{"compound": "ZnSnBi2", "space_group": "No. 225", "method": "DFT-r2SCAN", "volume [Å³/atom]": 27.2}
{"compound": "C5H4N2S2", "space_group": "P21/m", "method": "r²SCAN+D3(BJ)-ATM", "volume [Å³/atom]": 12.0}
{"compound": "SrPbSSe", "space_group": "R3m", "method": "DFT (LDA)", "volume [Å³/atom]": 27.3}
{"compound": "CoNi2Ga3", "space_group": "P4/mmm", "method": "DFT-r2SCAN", "volume [Å³/atom]": 11.8}
{"compound": "AgSe2O5", "space_group": "No. 15", "system": "-1.5% biaxial strain in the (001) plane", "method": "rev-vdW-DF2", "volume [Å³/atom]": 14.8}
{"compound": "fluorite-type SiO2", "space_group": "No. 225", "method": "r²SCAN-L", "volume [Å³/atom]": 7.8, "experiment": "SiO2 (P3221): volume = 12.57 Å³/atom (diffraction)"}
{"compound": "33R-SiC", "space_group": "R3m", "system": "+2.4% biaxial strain in the (10-10) plane", "method": "Vashishta (force field)", "volume [Å³/atom]": 10.6, "experiment": "unstrained SiC (P3m1): volume = 10.34 Å³/atom (diffraction)"}
{"compound": "Sn5S6", "space_group": "No. 166", "method": "r²SCAN+rVV10", "volume [Å³/atom]": 23.8}
{"compound": "TaPd7", "space_group": "No. 139", "system": "-1.5% biaxial strain in the (110) plane", "method": "GFN1-xTB (tight binding)", "volume [Å³/atom]": 15.0}
{"compound": "Bi5SiS4", "space_group": "I4/m", "method": "DFT-PBEsol", "volume [Å³/atom]": 25.1}
{"compound": "Ti8FeCo3In4", "space_group": "No. 1", "system": "at 8 GPa", "method": "DFT-PBEsol", "volume [Å³/atom]": 15.3}
{"compound": "InAlS3", "space_group": "No. 194", "system": "+1% biaxial strain in the (10-10) plane", "method": "PET-MAD-S 1.6 (machine-learned potential)", "volume [Å³/atom]": 20.9}